Calculated properties

1. Cu2GeTe2S (Imm2), neutral S-site vacancy: r²SCAN+rVV10 net magnetic moment of the vacancy supercell relative to the pristine supercell 0.00 μB
2. Ta27N28 (P-6m2), no spin: r²SCAN ΔHf -1.2 eV per atom
3. TaRuSi (Ima2): r²SCAN ρ 11.83 g cm⁻³, energy above the lowest-energy combination of other phases 28 meV atom⁻¹, cohesive energy per atom 6.96 eV per atom, density of states at the Fermi energy 0.58 per eV per atom
4. (210) Cr3Si-type Mo3Sn surface: r²SCAN+rVV10 WF 4.4 eV
5. CsCl-type LaZn (Pm-3m): r²SCAN+rVV10 ρ 6.52 g cm⁻³, energy above the lowest-energy combination of other phases -8 meV atom⁻¹, cohesive energy per atom 3.27 eV per atom, density of states at the Fermi energy 0.96 per eV per atom
6. double perovskite Sr2YTaO6: r²SCAN elongation of the equilibrium crystal shape 1.01, degree of flatness of the equilibrium particle shape 1.016, fraction of the Wulff shape covered by the predominant {hkl} family 23 %, weighted surface energy of the Wulff shape 1.25 J m-2, 5 nm particle formation energy -3.329 eV per atom, equilibrium crystal shape (ECS) sphericity Ψ 0.94
7. Hg3TeS2 (Cc): the study of doping limits (r²SCAN+rVV10, against HSE06's band edges) n-type doping limit below the conduction band minimum -0.84 eV, EF − EV at the p-type doping limit 0.08 eV, lower of the two doping limits, each measured into the gap from its band edge -0.84 eV
8. Bi2Ga4S9 (P21/m): a calculation of effective masses (r²SCAN on HSE06+D3's structure, without spin-orbit coupling) splitting between the spin-up and spin-down conduction band minima 0.00 eV, interband spacing to the next-higher band at the electron band edge 0.29 eV, minimum energy spacing between the highest and second-highest valence bands near the band edge 0.02 eV, smallest principal effective mass of holes 1.15 m₀, effective hole mass mh* along the direction of largest mass 11.06 m₀, depth of the highest opposite-spin valence state below the valence band maximum 0.00 eV
9. Ti2GeSi3 (C2221), Cu interstitial: r²SCAN Cu–host binding energy for a single guest atom -1.57 eV, lattice volume expansion due to a single copper interstitial 18.5 Å³, Δμ_tot of the cell upon incorporation of a single Cu atom 0.00 μB
10. La3TiO (Pm-3m): r²SCAN+rVV10 mean atomic volume 26 Å³/atom
11. Ba3Al3N5 (P-1): r²SCAN G 47 GPa, Young's modulus 121 GPa
12. Zr12CuC8 (R-3m): r²SCAN ρ 6.32 g cm⁻³, cohesive energy per atom 7.10 eV per atom, density of states at the Fermi energy 0.467 per eV per atom
13. Ta3TeI6Br (Cm): the study of doping limits (r²SCAN+rVV10, against HSE06's band edges) EF − EV at the p-type doping limit -0.08 eV, n-type doping limit below the conduction band minimum -0.07 eV
14. Cu2BeGeS4 (I-4): HSE mean atomic volume 17 Å³/atom
15. MgZrN2 (R-3m): the study of doping limits (r²SCAN, against HSE06's band edges) EF − EV at the p-type doping limit 1.39 eV, n-type doping limit below the conduction band minimum -0.19 eV, max(n-type doping limit below CBM, p-type doping limit above VBM) 1.39 eV
16. Rh5GeSi2 (Pbam): r²SCAN γ (most stable face and termination) 1.57 J m-2, Φ (lowest-energy face, lowest-energy termination) 4.79 eV
17. La2I3Cl3 (P-6): r²SCAN+rVV10 ρ 5.00 g cm⁻³, energy above the lowest-energy combination of other phases 22 meV atom⁻¹, cohesive energy per atom 4.40 eV per atom
18. Ag32HfZr7Se32 (I-42m): HSEsol calculated band gap 1.8 eV
19. Gd2Os (I4/mmm): r²SCAN G 26 GPa, Young's modulus 68 GPa
20. antiperovskite Mn3InN (Pm-3m), neutral N vacancy, N-rich: r²SCAN ΔEf 1.6 eV
21. Bi4O4Se3 (Amm2): HSE calculated band gap 1.3 eV
22. Hf7TiO16 (P2): r²SCAN ρ 8.98 g cm⁻³, energy above the lowest-energy combination of other phases 30 meV atom⁻¹, cohesive energy per atom 7.66 eV per atom
23. Th2Au3 (P4/mbm): r²SCAN mean atomic volume 25 Å³/atom
24. Cs2AlHF4 (P4/mmm): HSE calculated lowest direct bandgap 6.28 eV
25. (010) PbMg16Cd7Te8Se16 surface (Pm): r²SCAN surface formation energy 0.3 J m-2
26. CuIn2AsS2 (I-4m2), Li interstitial: the study of a defect (r²SCAN, against HSE06's band edges) energy of formation of the defect with the Fermi energy at the gap centre, in the growth limit that favours it 0.74 eV, interstitial formation energy at mid-gap (elemental reference) -1.23 eV
27. Nb2PdBe3 (P63/mmc): r²SCAN (remark: the magnetic order is undecided) largest atomic magnetic moment 0.19 μB, μ0M 0.00 T, magnitude of the spin polarisation of the Fermi-level density of states 0.00 %, magnetic energy difference ΔE = E_other − EFM (lowest-energy other order) -3 meV per magnetic atom
28. (100) Y3ZnN surface (Pnma): r²SCAN WF 2.6 eV
29. MgMn6Sn6 (P6/mmm): r²SCAN largest atomic magnetic moment 3.68 μB, μ0M 0.00 T, magnitude of the spin polarisation of the Fermi-level density of states 0.00 %, magnetic energy difference ΔE = E_other − EFM (lowest-energy other order) -34 meV per magnetic atom; vs measured: ordered moment 2.32 μB (powder, for Mn, 2 K, neutron diffraction)
30. N6S5 (C2/c): r²SCAN+rVV10 G 9 GPa, Young's modulus 22 GPa
31. Au2(SeO3)2(SeO4) (Cmc21), (201) face: r²SCAN+rVV10 (remark: may be polar) surface formation energy 0.7 J m-2
32. half-Heusler ScRhTe: a fit to the RPA's screening (on r²SCAN's bands) range-separation parameter 1.38 Å⁻¹